| Crystal | Space group | Case | Functional | Remark | Result | experiment |
|---|---|---|---|---|---|---|
| In2 P2 Sr1 | P63/mmc, #194 | hole carriers | HSE06 + spin-orbit coupling | - | maximum PF/τ at room temperature 3.1 ×10¹⁰ W/(m K² s); maximum PF/τ at 600 K 7.7 ×10¹⁰ W/(m K² s); maximum PF/τ at 900 K 12 ×10¹⁰ W/(m K² s) | - |
| Rb2P2S6 | Immm | at 300 K | r2SCAN+rVV10 | - | 50% thermal conductivity accumulation frequency 36 1/cm; 90% thermal conductivity accumulation frequency 232 1/cm | - |
| InGa2AlS6 | C2/c | holes | HSE06 + spin-orbit coupling | - | thermopower S with 1e+18 carriers/cm³ at 900 K 752 μV K⁻¹; thermopower S with 1e+19 carriers/cm³ at 900 K 554 μV K⁻¹; thermopower S with 1e+20 carriers/cm³ at 900 K 356 μV K⁻¹; thermopower S with 1e+21 carriers/cm³ at 900 K 156 μV K⁻¹ | - |
| Zn3Sb2 | C2/m | electrons | r2SCAN + spin-orbit coupling | The undoped crystal's own electrons and holes change the coefficient by 10 μV/K or more up to 10¹⁹ per cm³ at 300 K, up to 10¹⁹ at 600 K and up to 10²⁰ at 900 K, and the second set's often at heavier doping and lower temperature too. Those values hang on the overlap, and on giving electrons and holes the same relaxation time. r2SCAN can close a real gap. HSE06 gives these bands no gap | thermopower S with 1e+18 carriers/cm³ at room temperature -29 μV K⁻¹; thermopower S with 1e+19 carriers/cm³ at room temperature -37 μV K⁻¹; thermopower S with 1e+20 carriers/cm³ at room temperature -24 μV K⁻¹; thermopower S with 1e+21 carriers/cm³ at room temperature -46 μV K⁻¹ | - |
| Co1 Cs2 S2 | Ibam, #72 | at 300 K | r2SCAN+rVV10 | - | κ-weighted median phonon group velocity for transport along the least conductive direction 1.3 km/s; κ-weighted median phonon lifetime for transport along the least conductive direction 7.5 ps | - |
| La2 S1 Te2 | Cmc21, #36 | at 300 K | r2SCAN+rVV10 | - | 50% thermal conductivity accumulation frequency 37 1/cm; 90% thermal conductivity accumulation frequency 94 1/cm | - |
| Al2 C1 Te1 | I-42d, #122 | - | r²SCAN | - | calculated smallest direct gap including spin–orbit coupling (SOC) 0.97 eV | - |
| tetragonal lutetium digermanate | - | - | r²SCAN | - | second-order elastic constant C11 286 GPa; second-order elastic constant C12 93.7 GPa; second-order elastic constant C13 90.7 GPa; second-order elastic constant C33 296 GPa; second-order elastic constant C44 51.1 GPa; second-order elastic constant C66 60.5 GPa | - |
| hexagonal ZnIn2S4 | P-3m1 | - | r2SCAN and r2SCAN+rVV10 | - | ε∞ 6.11; ε0 − ε∞ 4.42; index of refraction 2.47; birefringence 0.053; normal-incidence reflectance below the band gap 0.180; electronic polarisability 24.3 Å³ per formula unit | ZnIn2S4 (R3m): refractive index 2.5 (single crystal, at 480 nm, interference fringes at 10 micrometre wavelength); ZnIn2S4 (layered): electronic permittivity 6 (in the basal plane, 300 K, infrared) |
| InAsO3 | R3m | - | r²SCAN | - | first moment of the normalized indium partial phonon density of states 167 1/cm; first moment of the normalized arsenic partial phonon density of states 231 1/cm; first moment of the normalized oxygen partial phonon density of states 432 1/cm | - |
| Ba2 Bi1 Mg1 Sb1 | Cmc21, #36 | hole carriers | r2SCAN + spin-orbit coupling | The undoped crystal's own electrons and holes change the coefficient by 10 μV/K or more up to 10¹⁸ per cm³ at 900 K, and the second set's often at heavier doping and lower temperature too. Those values hang on the gap, and on giving electrons and holes the same relaxation time. r2SCAN usually makes a gap too narrow. HSE06 gives these bands a gap of 0.82 eV | maximum PF/τ at room temperature 4.6 ×10¹⁰ W/(m K² s); maximum PF/τ at 600 K 12 ×10¹⁰ W/(m K² s); maximum PF/τ at 900 K 18 ×10¹⁰ W/(m K² s) | - |
| C6 Cs2 Fe1 N6 Rb1 | P21/c, #14 | - | r²SCAN | - | average second-order on-site IFC of Cs atoms 21 N/m; average second-order on-site IFC of Rb atoms 37 N/m; average second-order on-site IFC of Fe atoms 500 N/m; average second-order on-site IFC of C atoms 703 N/m; average second-order on-site IFC of N atoms 608 N/m | - |